With DFT (PBE), we obtain for BVSi2 [R3m, no. 160] (at 8 GPa) an average DOS within approximately ±0.2 eV of the Fermi level of 0.442 states/eV per atom and an avg. Fermi velocity vF of 4.699 10⁵ m/s.

With PET-OMat-S (machine-learned potential), we obtain for CdHgSnTe4 [I-4, no. 82] an elastic modulus C44 of 13.72 GPa.

Calculations on Nb3CN2 [P-3m1] with DFT (PBEsol) yield a cell parameter a of 3.107 Å, a lattice parameter c of 7.660 Å, a density ρ of 8.263 g/cm^3, an average nearest-neighbor distance of 2.190 Å, a distance from carbon to the closest atom in its first coordination shell of 2.185 Å and a maximum first-shell bond length around carbon of 2.185 Å.

Experimentally, WO3 (P6/mmm) has a volume of 14.99 Å³/atom (diffraction). With PET-OMAD-S (machine-learned potential), we obtain for hexagonal WO3 [P6/mmm, no. 191] a cell volume per atom of 15.0 Å^3/atom.

With DFT-LDA, we obtain for NbMoN2 [P-3m1, no. 164] (at 15 GPa) an average DOS within approximately ±0.2 eV of the Fermi level of 0.333 states/eV per atom.

Calculations on Ga3Al3As2Sb4 [Cm, no. 8] with PW91 yield an electron band mass of 0.10 m_e.

With WC, we obtain for WPN3 [Amm2, no. 38] (remark: doubtful) an average DOS within approximately ±0.2 eV of the Fermi level of 0.114 states/eV per atom.

Calculations on In2Al4NP5 [Cm, no. 8] with r2SCAN meta-GGA yield an electron band mass of 0.18 m_e.